First-principles data

formula  symmetry  method  energy of formation [eV/atom]  experiment
Al3 O4  No. 5  r²SCAN  -3.03  -
Mo15 O56 P1 Tc1 Zn7  No. 1  r²SCAN  -1.96  -
Cs1 Ir4 Si4 Th1  No. 123  r²SCAN+rVV10  -0.76  -
Al1 Ca1 La1 O4  No. 107  r²SCAN  -3.47  -
CsRh28Te4  P4/mmm  r²SCAN+rVV10  -0.10  -
Ge1 W7  No. 123  r²SCAN  0.16  -
Ir1 La1 Nd2  No. 62  r²SCAN  -0.52  -
As2 Mg1 Si1  No. 33  r²SCAN  -0.42  -
Ge2 O6 Sn1  No. 136  r²SCAN  -1.80  -
C2 N1 Ta1 Tc1 W1  No. 156  r²SCAN  -0.39  -
Ge1 Ir1  No. 62  r²SCAN  -0.34  formation enthalpy = -66.21 kJ/mol (direct synthesis calorimetry)
Ag1 Ga3 Zr5  No. 193  r²SCAN  -0.48  -